r²SCAN+rVV10 gives an antimony atom occupying a silicon lattice site in ZnSnSi2O7 (C2, no. 5) (on 1 of 6 sublattice sites) (remark: doubtful: it includes the strain energy of another functional's geometry) a ΔE_sub of 6.68 eV.
PBEsol gives indium gallium aluminum arsenide (In2GaAl2As5) (Cm, no. 8) an electron effective mass m* of 0.04 m_0.
r²SCAN gives a nitrogen atom occupying an oxygen lattice site (site 1 of 2) in Y4AsO4Cl (P2/m, no. 10) (25% N doping) (remark: doubtful: the moment doesn't fit the electron count, so bands are partly filled on this k-mesh) a total magnetization of the cell of 0.667 μB and a highest spin moment of any atom of 0.238 μB.
PBE gives Hg2ZnTe3 (Imm2) a cell parameter a of 4.585 angstrom, a lattice parameter b of 13.76 angstrom, a c-axis lattice parameter of 6.510 angstrom, a density of 6.869 g/cm3, an average nearest-neighbor distance of 2.748 angstrom and a separation of the closest pair of atoms of 2.677 angstrom.
PBE gives a neutral vacant silicon site (site 1 of 2) in GeSi3O8 (Cmmm, no. 65) (24-atom simulation cell) a mean radial shift ⟨Δr⟩ of the defect's first neighbours (negative if inward) of 0.125 angstrom and a displacement d_max of the most displaced host atom of 0.173 angstrom.
PBEsol gives TaNb5O15 (P1) a directionally averaged hole effective mass (harmonic mean) of 2.036 m_0 and an enthalpy of mixing ΔH_mix from the Cm end members Ta2O5 and Nb2O5 of -1.889 meV per atom.
MS2 gives a (10-10)-oriented 4H-SiC surface (hydrogen-terminated film, 10.7 Å thick) a VBM depth below vacuum of 5.29 eV.
AM05 predicts that a phosphorus atom occupying an arsenic lattice site in Al2SbAs (P-4m2, no. 115) (on 1 of 8 sublattice sites) (remark: doubtful: it includes the strain energy of another functional's geometry) has a ΔE_sub of -0.11 eV.
PBE predicts that a neutral vacant tantalum site in tantalum niobium nitride (TaNbN) (P31m, no. 157) (27-atom simulation cell) has an electronic density of states near the Fermi level (within about 0.4 eV) of 0.403 states/eV per atom.
LDA gives stannite Cu2CoSiS4 (remark: not the ground state) an electronic density of states near the Fermi level (within about 0.4 eV) of 0.474 states/eV per atom, a spin polarization around the Fermi energy of -63.47 % and a highest spin moment of any atom of 2.132 μB.
RPBE predicts that the (111) surface of Pd (Fm-3m) (9.0 Å film) has an electron work function of 4.88 eV. Experiment gives it a work function of 5.9 eV ((111) face).
PBE predicts that the (11-20) surface of copper gallium telluride (CuGaTe2) (R-3m, no. 166) (8.1 Å slab) has an electronic density of states near the Fermi level (within about 0.2 eV) of 0.453 states/eV per atom.
PBEsol gives a neutral Ba vacancy in Ba2TiTaO6 (P4/mmm) (30-atom cell, from the pure elements) a formation enthalpy of 3.43 eV.
optB88-vdW predicts that a neutral vacant oxygen site in magnesium zinc oxide (MgZnO2) (I41/amd, no. 141) (pure-element reservoirs, 32-atom supercell) (remark: doubtful: it includes the strain energy of another functional's geometry) has a formation enthalpy of 5.96 eV.
PBEsol gives the Li-Au compound Li3Au (Fm-3m, no. 225) an electronic density of states near the Fermi level (within about 0.4 eV) of 0.328 states/eV per atom.
TPSS predicts that HfZr4TaNbN7 (Cm, no. 8) (remark: doubtful: it includes the strain energy of another functional's geometry) has an enthalpy of formation of -1.61 eV atom⁻¹.